DFT results

With GGA-PBEsol, we obtain for normal spinel MgAl$_2$O$_4$ an effective mass of electrons of 0.37 m₀.
When unstrained LiCl (rock-salt, Fm-3m) is measured, the band gap is 9.5 eV (approximate). With HSE06@PBE, we obtain for B1 LiCl (ε$_{biax}$ = -3% in the (110) plane) a calculated minimum direct band gap of 7.848 eV.
Calculations on orthorhombic Sn$_3$WO$_8$ (space group #71) with GGA-PBEsol yield a density of 7.508 g/cm^3, an average nearest-neighbor distance of 2.017 Å, a unit-cell parameter a of 6.532 Å, a b lattice parameter of 6.721 Å, a c lattice constant of 6.730 Å and a mean separation ⟨d⟩ between tin and its 6 closest neighbors of 2.111 Å.
In the lab, ZnTe (F-43m) shows a band gap of 2.26 eV (cubic, 300 K). Calculations on cubic ZnTe (space group #216) with PBE+D3(BJ) yield a calculated band gap of 1.3 eV.
With GGA-PBE, we obtain for CaMg3O4 (space group Pm-3m) a K$_0$ of 133 GPa.
Experimentally, GeO2 (P42/mnm) has a C33 of 599.4 GPa (single crystal, ultrasonics), a C44 of 161.5 GPa (single crystal, ultrasonics), a Poisson's ratio of 0.26 (tetragonal), a longitudinal speed of sound of 8.56 km/s (rutile, 293 K, Hill average of single-crystal elastic constants, ultrasonic pulse), a transverse speed of sound of 4.9 km/s (rutile, 298 K) and a Debye temperature of 870 K (tetragonal). Calculations on argutite (GeO$_2$) with GGA-PBEsol yield an elastic modulus C$_{33}$ of 534.3 GPa, an elastic modulus C$_{44}$ of 140.9 GPa, a Poisson's ratio (Voigt–Reuss–Hill average) of 0.260, a speed of sound (longitudinal, polycrystalline) of 8.113 km/s, a S-wave velocity of the polycrystalline material of 4.623 km/s and an elastic-constant Debye temperature T$_D$ of 723.9 K.
Calculations on InGaSbP3 (space group P3m1) with r²SCAN yield an enthalpy of formation of 0.0 eV per atom.
When PbF2 (CaF2 type, Fm-3m) at ambient pressure is measured, the band gap is 5.0 eV (approximate). With GGA-PBE, we obtain for PbF2 (space group Fm-3m) (at 20 GPa) a calculated minimum direct band gap of 4.375 eV.